Q: What does PBEsol give for Fe4Ni2Pt3 (space group C2/m) (keeping the Fe4Pt3Pd2 lattice)?
A: The average nearest-neighbor distance is 2.602 Å and the avg. NN distance at the Ni site (12 neighbors) is 2.673 Å.

Task: estimate the r2SCAN result for ordered Mg0.5Cd0.5 (space group R-3m).
Answer: volume per atom 21.7 Å³ per atom
When Mg0.5Cd0.5 (Pmma) is measured, the volume is 21.31 Å³/atom (diffraction).

Task: estimate the r2SCAN result for Co3Ge2Si2Zr (space group Pm).
Answer: elastic-constant Debye temperature TD 363.4 K

Q: What does PBEsol give for Br6K2LiSc (space group I4/m)?
A: The lowest photon energy hν with α ≥ 10 μm⁻¹ is 3.342 eV, the reflectance at 589 nm is 13.16 %, the refractive index n (λ = 589 nm) is 2.139, the 589 nm extinction coefficient is 0.000, the refractive index n (λ = 193 nm) is 2.116 and the 193 nm extinction coefficient is 0.608.

Q: What does PET-MAD-S 1.6 (machine-learned potential) give for As2Hf3Sb2Zr (space group P-6m2)?
A: The incompressibility is 110 GPa.

Q: What does r2SCAN+rVV10 give for Al8Cu2Ni2RuW3 (space group Fmmm)?
A: The volume per atom is 13.5 Å³ per atom.

Task: estimate the PBEsol result for silver pyrosilicate (space group P2/c) (uniaxial strain ∥ [010]: -1.5%).
Answer: median of the energy distribution of optical transitions 4.452 eV, ΔE vs. the undeformed cell 0.689 meV/atom and uniaxial stress (tension positive) -0.949 GPa

Task: estimate the LDA result for GeSe3Sn2 (space group C2/c) (remark: doubtful: it includes the strain energy of another functional's geometry).
Answer: energy relative to the ordered Immm structure 1.816 meV/atom